formula & space group & system & theory & remark & result & observed \\
\hline
wurtzite MgSe & - & -1.2% biaxial strain in the (10-10) plane & r2SCAN & without LO-TO splitting & highest Γ-point phonon frequency 303 cm⁻¹ & - \\
NbTa$_2$B$_6$ & No. 191 & - & mBEEF & - & volume per atom 9.0 Å^3/atom & - \\
Al$_4$YIn & No. 164 & - & PBEsol & - & wavenumber of the lowest-lying optical phonon at the Brillouin zone centre (negative if imaginary) 51.27 cm⁻¹ & - \\
Sn$_3$ZrS$_8$ & No. 166 & - & HSE06+D3(BJ) & without LO-TO splitting & highest Γ-point phonon frequency 357 cm⁻¹ & - \\
Hg$_4$Zn$_2$Se$_5$Te & No. 156 & - & PBEsol & - & wavenumber of the lowest-lying optical phonon at the Brillouin zone centre (negative if imaginary) 17.11 cm⁻¹ & - \\
CsRbSrS2O8 & R3m & on the lattice of CsRbSrSe2O8 & PBEsol & - & wavenumber of the lowest-lying optical phonon at the Brillouin zone centre (negative if imaginary) -54.99 cm⁻¹; average high-frequency dielectric constant 2.575; static refractive index n(0) averaged over directions 1.605; birefringence (n$_e$ − n$_o$) -0.021 & - \\
HfTiAu2 & P4mm & -2.25% biaxial strain in the (001) plane & optPBE-vdW & - & wavenumber of the lowest-lying optical phonon at the Brillouin zone centre (negative if imaginary) 94.93 cm⁻¹ & - \\
Zn$_2$Ag$_3$CuY & No. 42 & - & AM05 & doubtful: it includes the strain energy of another functional's geometry & alloy formation enthalpy from the I4/mmm parent compounds YCu$_4$Zn$_2$ and YAg$_4$Zn$_2$ 13.86 meV per atom & - \\
NbGaO$_4$ & No. 63 & - & vdW-DF-C09 & - & volume per atom 12.5 Å^3/atom & NbGaO4 (C2): volume 12.59 Å³/atom (diffraction) \\
MgCaRb$_2$As$_2$ & No. 115 & on the lattice of Rb2CaMgSb2 & SOGGA & doubtful & average high-frequency dielectric constant 7.188; static refractive index n(0) averaged over directions 2.681 & - \\
GaInLa$_2$ & No. 225 & - & HSE06 & - & theoretical energy band gap 0.00 eV & - \\
PdNbSi & No. 189 & - & r2SCAN & doubtful & electrical resistivity at 300 K 252.5 uOhm cm & - \\
SrCsCO$_3$F & No. 187 & - & vdW-DF2 & - & CBM effective mass 0.53 mₑ & - \\
InAuSe$_2$ & No. 1 & - & PBEsol & - & CBM effective mass 0.47 mₑ & - \\
SnO2 & Pbca & +1.5% biaxial strain in the (001) plane, other dimensions held & r2SCAN+rVV10 & - & theoretical smallest direct gap 1.298 eV & unstrained SnO2 (P42/mnm): band gap 3.6 eV (bulk) \\
W$_3$Mo & No. 71 & +2% biaxial strain in the (010) plane & PBEsol & without LO-TO splitting & highest Γ-point phonon frequency 239 cm⁻¹ & - \\
InBSb2 & P-4m2 & - & PBEsol & - & bulk modulus B$_0$ 63 GPa & - \\
Ta3P5 & Cmcm & - & HSE06 & - & electronic density of states near the Fermi level (within about 0.4 eV) 0.333 states/eV per atom & - \\
Y2Sc2Si2N & I4/mmm & - & r2SCAN+SOC & - & enthalpy of formation -1.25 eV per atom & - \\
Cu$_2$La$_2$GeSi & No. 99 & - & vdW-DF2 & doubtful: it includes the strain energy of another functional's geometry & enthalpy of formation -0.45 eV per atom & - \\
CsBr$_2$ & No. 12 & - & HSE06 & - & enthalpy of formation -1.38 eV per atom & - \\
Sr2PtTeO6 & C2/m & - & r2SCAN & - & ρ 7.098 g/cc; average nearest-neighbour interatomic distance 2.050 Å; unit-cell parameter a 10.86 Å; cell length b 5.390 Å; lattice parameter c 5.001 Å; lattice angle β of the conventional cell 108.3 degrees & - \\
ZnAuNiY & No. 160 & - & PBEsol & - & θ$_D$ from elastic constants 246.8 K & - \\
Cu2GeS3 & Imm2 & - & MACE-MPA-0 (machine-learned potential) & without LO-TO splitting & highest Γ-point phonon frequency 353 cm⁻¹ & - \\
WRuCoPt & Pmmm & - & PBEsol & - & magnetic moment 0.09 μ_B/atom & - \\
Mg$_4$CdO$_5$ & No. 119 & +4.5% shear strain between [001] and [100] & r2SCAN & - & wavenumber of the lowest-lying optical phonon at the Brillouin zone centre (negative if imaginary) 78.91 cm⁻¹; average high-frequency dielectric constant 3.253; static refractive index n(0) averaged over directions 1.804 & - \\
ZnMn$_3$S$_2$Te$_2$ & No. 160 & - & PBEsol & not the ground state & volume per atom 24.6 Å^3/atom & - \\
orthorhombic MgSiN2 & Pna21 & +2.25% biaxial strain in the (100) plane & HISS & - & theoretical energy band gap 6.19 eV & unstrained MgSiN2 (wurtzite-type superstructure, orthorhombic, Pna21): band gap 5.6 eV (powder, X-ray absorption and emission spectroscopy) \\
K$_5$RbP$_2$ & No. 156 & -0.75% biaxial strain in the (0001) plane & rSCAN & - & theoretical energy band gap 0.42 eV & - \\
Sn2Pb4SiO8 & I-4m2 & - & r2SCAN & - & enthalpy of formation -1.64 eV per atom & - \\
Ag2SiS3 & C2/c & - & PET-OMat-S (machine-learned potential) & - & wavenumber of the lowest-lying optical phonon at the Brillouin zone centre (negative if imaginary) 23.90 cm⁻¹ & - \\
Zn$_2$LiNaRb$_2$O$_4$ & No. 8 & - & r2SCAN & - & total (electronic + ionic) dielectric constant 10.1 & - \\